Computed values

tetragonal KYTi2O6 (P4/mmm), at 1.5 GPa by AM05 => harmonic average of the effective mass of holes over crystal directions 1.397 m_0
rhombohedral ScInN2 (R-3m), -2.4% biaxial strain in the (0001) plane by DFT (PBEsol) => lowest optical-branch frequency at the BZ center (negative for an imaginary mode) 140.5 1/cm
cubic BaZrO3 (Pm-3m), +0.8% uniaxial strain along [111] by DFT-LDA => average volume per atom 14.5 Å3/atom [experiment: unstrained BaZrO3 (Pm-3m): volume 14.73 Å³/atom (diffraction)]
BiSbTe3 (R3m) by SevenNet-0+D3(BJ) (machine-learned potential) => average volume per atom 32.4 Å3/atom
cubic magnesium orthosilicate (Fd-3m) by HSE06+D3(BJ) => calculated lowest direct band-gap energy E_dir 6.825 eV [experiment: Mg2SiO4 (forsterite, Pnma): optical gap 7.5 eV (single crystal, onset of absorption, possibly excitonic, band gap may be higher, optical transmission)]
Ag2CuO2 (R-3m) by DFT (PBE) => average volume per atom 12.5 Å3/atom
orthorhombic ZrTiGe2 (Amm2) by revTPSS => electronic density of states near the Fermi level (within about 0.2 eV) 0.408 states/eV per atom
monoclinic zinc metavanadate (C2) by DFT (PBEsol) (remark: doubtful) => harmonic average of the effective mass of holes over crystal directions 2.862 m_0
M'-yttrium tantalate (P2/c), -0.75% biaxial strain in the (001) plane by MACE-MPA-0 (machine-learned potential) => energy relative to the unstrained structure 0.955 meV/atom, mean in-plane stress σ∥ (positive = tensile) -1.654 GPa
AlB2-type zirconium diboride, -3.6% biaxial strain in the (0001) plane, other dimensions held by DFT (PBE) => lowest optical-branch frequency at the BZ center (negative for an imaginary mode) 483.4 1/cm
monoclinic W3MoSe2Te6 (Pm) by PBE+D3(BJ) => d_min(Te–first shell) 2.685 Å, first-shell Te bond distance (max.) 2.819 Å
monoclinic Ba4Mg3NiF16 (Cm) by PBE+U => magnetic moment per atom 0.08 μ_B/atom
rhombohedral K2BiSbO6 (R3), -4.5% biaxial strain in the (10-10) plane by DFT (PBE) => energy relative to the unstrained structure 23.18 meV/atom, mean in-plane stress σ∥ (positive = tensile) -4.856 GPa
Cu3In2AlO6 (C2/m), -1% uniaxial strain along [100] by DFT (PBEsol) (remark: doubtful) => harmonic average of the effective mass of holes over crystal directions 3.523 m_0
VLiI2F (P2/m) by hybrid DFT (HSE06) => highest spin moment of any atom 2.143 μ_B
monoclinic Au7Zn (P2/m), +1.5% uniaxial strain along [010] by DFT-LDA => electronic density of states near the Fermi level (within about 0.2 eV) 0.283 states/eV per atom
hexagonal close-packed palladium, +1% biaxial strain in the (10-10) plane by PET-OMAD-S (machine-learned potential) (remark: without LO-TO splitting) => top zone-centre optical mode 217 1/cm
triclinic Na2LiNi3O6 (P-1), -3% biaxial strain in the (010) plane by DFT (PBEsol) => average volume per atom 9.0 Å3/atom
Ti3CN2 (P21/m), -1% biaxial strain in the (001) plane by DFT (PBE) => first-shell Ti bond distance (max.) 2.148 Å, (001) out-of-plane strain 0.586 %
GeTiO4 (P321) by DFT (r2SCAN) => mass density 2.632 g/cm^3, average nearest-neighbour interatomic distance 1.768 Å, a-axis length 5.297 Å, cell parameter along the c axis 9.582 Å, mean bond length between the Ti site and its 4 nearest neighbours 1.807 Å
tetragonal SmMn2Si2 (I4/mmm), -3% biaxial strain in the (001) plane, other dimensions held by DFT-LDA => electronic density of states near the Fermi level (within about 0.2 eV) 2.340 states/eV per atom, spin polarisation of the electronic states near the Fermi level 81.01 %, highest spin moment of any atom 5.359 μ_B
MgZnO2 (Cm), at 12 GPa by DFT (PBEsol) => a-axis length 11.25 Å, cell length b 3.218 Å, cell parameter along the c axis 5.499 Å, mass density 4.628 g/cm^3, average nearest-neighbour interatomic distance 1.915 Å, d_min(Zn–first shell) 1.910 Å
1T-titanium diselenide, at 2 GPa by PBE+D3(BJ) => a-axis length 3.446 Å, cell parameter along the c axis 5.742 Å, mass density 5.788 g/cm^3, average nearest-neighbour interatomic distance 2.528 Å, d_min(Ti–first shell) 2.528 Å, first-shell Ti bond distance (max.) 2.528 Å [experiment: TiSe2 (CdI2 type, P-3m1) at ambient pressure: a = 3.54 Å; TiSe2 (hexagonal, P-3m1) at ambient pressure: density 5.26 g/cm³]
monoclinic TiMo7 (C2/m), -1% uniaxial strain along [001] by DFT-LDA => average volume per atom 14.9 Å3/atom
orthorhombic LiLu4FeO8 (Cmmm) by PBE+U => highest spin moment of any atom 4.220 μ_B
orthorhombic K2MnS2 (Ibam), -0.8% uniaxial strain along [100] by DFT (PBEsol) => a-axis length 6.733 Å, cell length b 12.56 Å, cell parameter along the c axis 6.187 Å, mass density 2.505 g/cm^3, average nearest-neighbour interatomic distance 2.699 Å, d_min(S–first shell) 2.404 Å [experiment: K2MnS2 (Ibam): a = 6.932, b = 12.636, c = 6.179 Å (diffraction, on the paper's own axes)]
monoclinic GeSiN2O (Cm), -3% uniaxial strain along [010] by DFT (PBE) (remark: doubtful) => harmonic average of the effective mass of holes over crystal directions 2.918 m_0
cubic lanthanum aluminate, -1% biaxial strain in the (111) plane by PET-OMAD-S (machine-learned potential) => average volume per atom 10.7 Å3/atom [experiment: unstrained LaAlO3 (Pm-3m): volume 11.08 Å³/atom (diffraction)]
orthorhombic AsNbO4 (Cmmm) by SevenNet-l3i5 (machine-learned potential) => average volume per atom 12.4 Å3/atom
L12 PdCu3 (Pm-3m) by DFT (PBE) => mass density 9.520 g/cm^3, average nearest-neighbour interatomic distance 2.636 Å, a-axis length 3.728 Å, mean bond length between the Pd site and its 12 nearest neighbours 2.636 Å [experiment: a = 3.65 Å (L1_2)]
orthorhombic TaNb3As2P2 (Pmm2) by DFT (PBEsol) => formation energy from the elements -0.88 eV/atom
tetragonal BaPd2PSb (P4mm), +1% biaxial strain in the (001) plane by DFT (PBE) => (001) out-of-plane strain -0.997 %